| Formula | Space group | Case | experimental value | Method | Remark | Theoretical band-gap energy [eV] |
|---|---|---|---|---|---|---|
| ZnHg3SeTe3 | R3m | - | - | DFT-LDA | doubtful: the gap is so narrow that the bands may be crossed or inverted | 0.03 |
| Pb2TeBr2 | R-3m | - | - | LDA (VWN)+SOC | - | 1.05 |
| Zn2Be2Se3Te | R3m | - | - | M06-SX | - | 2.05 |
| Nb2AlC | R3m | - | Nb2AlC (P63/mmc): band gap 0 eV (a metal, no gap) | vdW-DF3-opt2 | - | 0.00 |
| Al2PtMo | P4/mmm | under biaxial strain of -1% in the (001) plane | - | DFT (PBEsol) | - | 0.00 |
| RuRbO3 | R-3m | - | - | TPSS | - | 0.00 |
| SnHf2S5Se | P3m1 | - | - | DD-r2SCANH | - | 1.50 |
| Ga2Co2LaB | P4/mmm | shear strain of +3.38% between the [100] and [001] directions | - | HSE06 hybrid DFT | - | 0.00 |
| cadmium cyanamide | I-42d | - | - | HSE06 hybrid DFT | - | 3.81 |
| SnGe | Pmna | - | - | AM05 | - | 0.00 |
| CuAgBa2As2 | P-6m2 | - | - | HSE06 hybrid DFT | - | 0.59 |
| Ta3Ti | C2/m | - | - | HSE06 hybrid DFT | - | 0.00 |